Calculated properties

| Compound | Symmetry | System | Method | Remark | Volume [Å³ per atom] | observed |
|---|---|---|---|---|---|---|
| α-SnSe | - | - | r²SCAN+rVV10 | - | 27.2 | SnSe (Fm-3m): volume = 27.27 Å³/atom (diffraction) |
| NbMo2Si6 | C222 | - | GGA-PBE | - | 13.9 | - |
| GeSi5 | C2/m | -1.5% uniaxial strain parallel to [001] | GFN1-xTB (tight binding) | - | 22.2 | - |
| BaPbZr2O6 | P4/mmm | pressurized to 5 GPa | GGA-PBEsol | - | 14.1 | - |
| PbSnSeTe | R3m | (0001) in-plane biaxial strain of -2.4% | PET-OMat-S (machine-learned potential) | - | 31.1 | - |
| rock-salt InN | Fm-3m | - | GFN1-xTB (tight binding) | - | 14.3 | InN (P63mc): volume = 15.39 Å³/atom (diffraction) |
| Ta | Im-3m | - | optB88-vdW | - | 18.1 | volume = 18.01 Å³/atom (diffraction) |
| α-FePO4 | P3121 | - | optB88-vdW | not the ground state | 12.9 | volume = 13.62 Å³/atom (173 K, diffraction) |
| Sr2ZrTiO6 | P4/mmm | - | AM05 | - | 13.1 | - |
| CaFe2Te4 | Imma | - | MACE-MPA-0 (machine-learned potential) | doubtful: it relaxed to a cell whose proportions differ from the given one's by over 8% | 28.5 | - |
| TaVN2 | P-6 | -0.75% uniaxial strain parallel to [1-100] | GGA-PBEsol | - | 10.1 | - |
| Co2Ni3Cu2 | Cm | - | GGA-PBEsol | - | 10.6 | - |
| LaYO3 | P3m1 | - | GGA-PBE | - | 15.2 | - |
| InGaSe3 | R32 | - | GGA-PBEsol | - | 23.3 | - |
| CoPt5GeSi5 | Pm | - | r²SCAN | - | 14.1 | - |
| Zr2InN MAX phase | - | - | MACE-MPA-0 (machine-learned potential) | - | 17.5 | - |